Q: What does DFT (PBEsol) give for CHfNbS (P-3m1)?
A: The volume is 13.9 Å³/atom.

Task: estimate the HSE06+BSE result for MgGaAlS3Se (P1).
Answer: refractive index at 589 nm with excitons 2.466

Task: estimate the DFT (r2SCAN) result for B7NSb6 (I-4m2).
Answer: formation energy 0.54 eV/atom

In the lab, unstrained C (R-3m) shows a volume of 8.74 Å³/atom (diffraction).
Task: estimate the DFT-LDA result for 3R graphite (carbon) (+1.2% uniaxial strain along [1-100]).
Answer: volume 8.7 Å³/atom

In experiments on C14H8N2Se3 (Pca21) at ambient pressure, the volume is 12.67 Å³/atom (296 K, diffraction).
Q: What does PET-OMat-S+D3(BJ) (machine-learned potential) give for C14H8N2Se3 (Pca2_1) (at 4 GPa)?
A: The volume is 10.2 Å³/atom.

Task: estimate the hybrid DFT (HSE06) result for A15 V3Au (Pm-3n) (+1% uniaxial strain along [110]).
Answer: density of states within about 0.2 eV of the Fermi level 0.596 states/eV per atom

Task: estimate the DFT (r2SCAN) result for AlC2SnTi4 (P-6m2).
Answer: density 5.207 g/cm³, mean distance to the nearest neighbour 2.321 Å, lattice constant a 3.114 Å, lattice constant c 13.71 Å and mean distance from the Sn site to its 12 nearest neighbours 3.035 Å

Q: What does PET-OMat-S (machine-learned potential) give for CaReSb2 (P4/nmm)?
A: The formation energy is -0.15 eV/atom.

Task: estimate the rVV10 result for C14H12F12I2N2 (P-1) (at 2 GPa) (remark: without LO-TO splitting).
Answer: highest zone-center phonon frequency 3070 cm-1

Q: What does PET-OMAD-S (machine-learned potential) give for Ge2HgMgP4 (I-4)?
A: The formation energy is -0.15 eV/atom.

Q: What does DFT (PBEsol) give for Ga3InPSb3 (Amm2)?
A: The bulk modulus is 54 GPa.

Task: estimate the TM result for MoRh3Ti4 (P4/mmm).
Answer: density of states within about 0.2 eV of the Fermi level 0.879 states/eV per atom

Task: estimate the hybrid DFT (HSE06) result for Hf3S4Se4W (R3m).
Answer: calculated band gap 0.00 eV

Q: What does DFT (PBEsol) give for RbB3S5 (P1)?
A: The volume is 21.5 Å³/atom.

Q: What does MACE-MPA-0 (machine-learned potential) give for Au2LaPt (C2/c)?
A: The lowest optical phonon at the zone centre (negative if imaginary) is 24.38 cm⁻¹.

Task: estimate the DFT (PBEsol) result for CuHf2N4Y (Cmcm).
Answer: volume 11.8 Å³/atom